| Crystal | Symmetry | System | Method | Remark | Result | experiment |
|---|---|---|---|---|---|---|
| L21 ZnCo₂Ge (110) surface | - | 6.0 Å slab | DFT (PBE) | - | work function φ 4.80 eV | - |
| intermetallic MoAg (010) surface | P2₁/m | 10.2 Å slab | DFT (PBEsol) | - | work function φ 4.58 eV | - |
| ordered Cd₀.₅Zn₀.₅Te | - | (110)-cut slab, with a thickness of about 9 Å | HSE06@PBE | - | computed E_g^dir 2.378 eV | - |
| silica | C2 | neutral interstitial O, 24-atom host supercell, O-rich regime | DFT (r2SCAN) | doubtful: it includes the strain energy of another functional's geometry | formation enthalpy 1.65 eV | - |
| Hg₂Cd₄SSe₅ | P1 | - | DFT (r2SCAN) | - | atomic volume 28.5 A^3/atom | - |
| Sc₃InAl₂Sb₆ (scandium indium aluminum antimonide) | P4mm | - | DFT (PBEsol) | - | density of electronic states g(E) within roughly 0.4 eV on either side of the Fermi level 0.439 states/eV per atom | - |
| cubic HfO2 | Fm-3m | - | DFT (r2SCAN) | - | atomic volume 10.6 A^3/atom | volume = 11.15 Å³/atom (diffraction) |
| ordered In₀.₅Al₀.₅P₀.₅Sb₀.₅ | P3m1 | - | DFT (PBE) | - | atomic volume 27.8 A^3/atom | - |
| CdHgS2 | P3m1 | (11-20) surface, 4.2 Å film | RPBE | doubtful: it includes the strain energy of another functional's geometry | surface energy γ 0.09 J/m2 | - |
| Pd3CuSn4 | P-3m1 | (10-10) surface, 3.6 Å film | optB88-vdW | - | work function φ 4.44 eV | - |
| HfSnS₄ (hafnium tin sulfide) | Imma | (110) face, 10.3 Å slab | DFT (r2SCAN) | - | conduction band minimum below the vacuum level 5.03 eV | - |
| ThCr2Si2-type Rh₂BaAs₂ (101) surface | - | 11.5 Å slab | DFT (LDA) | - | surface energy γ 1.14 J/m2 | - |
| Rb2PtI6 | Fm-3m | - | DFT (r2SCAN) | - | atomic volume 40.9 A^3/atom | volume = 39.20 Å³/atom (diffraction) |
| AuHO₂ | Pmn2₁ | 2D slab, 3-layer-thick film | DFT (LDA) | doubtful | E_vac − E_VBM 6.89 eV | - |
| ordered KTa₀.₅Nb₀.₅O₃ | P4/mmm | Cl-for-O substitution (next to 2 Ta), 16.7% Cl doping | DFT (PBEsol) | - | computed electronic gap between occupied and empty levels 0.000 eV | - |
| Te₈Se (100) surface | C2 | 14.8 Å slab | DFT (LDA) | - | conduction band minimum below the vacuum level 4.44 eV | - |
| Sn₂TiS₄Se₂ | C2/m | 2D slab, 2-layer-thick film | PBE+D3(BJ) | - | average distance from each atom to its closest neighbor 2.530 angstrom; z_max − z_min of the atomic positions 9.001 angstrom; average interlayer spacing 5.885 angstrom | - |
| ordered Ta₀.₅Nb₀.₅C | P6̄m2 | Hf-for-Nb substitution, 25% Hf doping | BLYP | - | density of electronic states g(E) within roughly 0.4 eV on either side of the Fermi level 0.704 states/eV per atom | - |
| GaAl₂N₃ (gallium aluminum nitride) | Immm | neutral H interstitial defect, 30-atom supercell, referenced to the pure elements | DFT (PBEsol) | doubtful: it includes the strain energy of another functional's geometry | formation enthalpy 3.28 eV | - |
| monoclinic GaTe | C2/m | - | HSE06@PBE | - | computed band gap 1.31 eV | band gap = 1.7 eV (monoclinic) |
| SnSi4C5 | P3m1 | neutral Si-on-Sn antisite, 40-atom cell, from the pure elements | PET-MAD-S 1.6 (machine-learned potential) | - | formation enthalpy -3.23 eV | - |
| In₂GaAs₃ (indium gallium arsenide) | P3m1 | (112̄0) face, 6.3 Å slab | DFT (r2SCAN) | - | computed E_g^dir 0.993 eV | - |
| WGeSi | Cm | - | PET-OMat-S (machine-learned potential) | - | atomic volume 14.5 A^3/atom | - |
| CdSnP2 | R3m | (11-20) surface, 4.2 Å film | DFT (PBE) | - | conduction band minimum below the vacuum level 4.18 eV | CdSnP2 (chalcopyrite, I-42d): electron affinity = 4.41 eV |